Simulation summary

crystal; space group; case; method; remark; result; measured
Mo2SeTe3; P3m1; -; r2SCAN+rVV10; without LO-TO splitting; maximum zone-center phonon frequency (no LO-TO splitting) 318 cm⁻¹; -
Ga2AsCl; Pmn21; +2% biaxial strain in the (001) plane; r2SCAN; without LO-TO splitting; maximum zone-center phonon frequency (no LO-TO splitting) 300 cm⁻¹; -
O8 Ti3 V1; P63mc, #186; -; CHGNet 0.3.0 (machine-learned potential); -; energy relative to the Cmmm phase (form 1) 69.18 meV/atom; -
t-tellurium; -; strained +2.25% in shear between [1-100] and [11-20]; LDA; -; "E(ε) − E(0) 1.105 meV/atom; stress in shear 0.500 GPa"; -
ordered AgAlSe0.5S1.5; C2, #5; (001) in-plane biaxial strain of +1.5%; PBEsol; -; "longest center-to-vertex distance in the Ag coordination polyhedron 2.630 Å; out-of-plane strain ε⊥ for the (001) orientation -1.807 %"; -
A-type Y2O3; P-3m1; +3% shear strain between [11-20] and [0001]; LDA; -; "E(ε) − E(0) 3.526 meV/atom; stress in shear 2.929 GPa"; -
Al1 Ga5 N6; Cm, #8; -; GFN1-xTB (tight binding); -; cell volume per atom 12.9 Å³ per atom; -
AgSe3; P4/mmm; -; PBE; -; "density of states within about 0.2 eV of the Fermi energy 0.435 states/eV per atom; mean Fermi speed 10.75 10⁵ m/s"; -
InGa5P3As3; Pm; +1% uniaxial strain along [001]; PBEsol; -; "E(ε) − E(0) 0.775 meV/atom; uniaxial stress σ (positive in tension) 1.156 GPa"; -
nickel diselenide (NiSe2); Pa-3, #205; (111) in-plane biaxial strain of -3%; PBEsol; -; calculated electronic band gap 0.00 eV; -
HfSiC2; R3m; -; LDA; -; calculated minimum direct energy gap 1.179 eV; -
ordered Hf0.25Zr0.25Ti0.5N; Cmme, #67; -; MACE-MPA-0 (machine-learned potential); -; formation energy per atom -1.75 eV atom⁻¹; -
O4 Ti1 V1; I-4m2, #119; uniaxial strain ε = -1% along [001]; PBE+U; -; total magnetic moment per atom 0.17 μB/atom; -
MoSeS; P-6m2; +1.5% biaxial strain in the (0001) plane, other dimensions held; HSE06@PBE; -; calculated electronic band gap 0.88 eV; MoSeS (P3m1): optical gap = 1.68 eV (film, 1 layer, photoluminescence)
ordered Si0.5Ge0.25Sn0.25; P-4m2, #115; (001) in-plane biaxial strain of +1.2%; PET-OMat-S (machine-learned potential); -; lowest ω_opt(Γ) (< 0 if imaginary) 80.21 cm⁻¹; -
Zr3Si3N8; P-6; -; PET-MAD-S 1.6+D3(BJ) (machine-learned potential); without LO-TO splitting; maximum zone-center phonon frequency (no LO-TO splitting) 995 cm⁻¹; -